Calculated properties

## ordered W0.5Mo0.5S2, freestanding sheet, uniaxial strain ε_yy = +1.5%, y in-plane and ⊥ shortest lattice vector
DFT-PBE results
VBM depth below vacuum: 5.83 eV

## wurtzite AlSb (space group P63mc), -1.5% isotropic strain within the (0001) plane
DFT-PBEsol results
remark: doubtful
direction-averaged optical dielectric constant: 11.58
directionally averaged long-wavelength refractive index: 3.404
expt.: unstrained AlSb (F-43m): electronic permittivity 10.24, refractive index 3.18

## Bi1 Sb5 Te9, freestanding sheet, uniaxial Δa/a_0 = +2%, with a the shortest lattice vector
DFT-PBE results
VBM depth below vacuum: 5.11 eV

## Ir1 Ni2 Pt1 Si4 (space group Pm), -0.5% [001] uniaxial strain
DFT-PBEsol results
volume per atom: 13.3 Å³/atom

## Mo1 S2 Te2 W1, freestanding sheet
r2SCAN+rVV10 results
remark: doubtful
VBM depth below vacuum: 4.56 eV

## Co1 Mo1 Nb1 Ru1 (space group Pmmm), -1% isotropic strain within the (100) plane
PET-OMat-S (machine-learned potential) results
volume per atom: 14.4 Å³/atom

## In1 Li5 P1 (space group P4/mmm)
DFT (r2SCAN) results
remark: doubtful: it includes the strain energy of another functional's geometry
ΔE_f: -0.46 eV per atom

## K1 La1 O6 Ti2 (space group I-42m), +2% [001] uniaxial strain
DFT-PBEsol results
calculated E_gap: 1.99 eV

## C1 Ge2 O6 (space group C222)
DFT (LDA) results
effective mass of electrons: 0.54 mₑ

## Ba1 O6 Sr1 Zr2 (space group Pmm2)
DFT (r2SCAN) results
effective mass of electrons: 0.60 mₑ

## Li2 Nb1 O6 Ta1 (space group R-3), +0.75% [0001] uniaxial strain
DFT-PBE results
hole effective mass m_h* harmonically averaged over directions: 1.868 mₑ
total energy per atom referenced to zero strain: 0.370 meV per atom
uniaxial stress (tension positive): 1.636 GPa

## Fe5 Sc1 (space group P6/mmm)
DFT-PBE results
total magnetic moment per atom: 1.52 μB/atom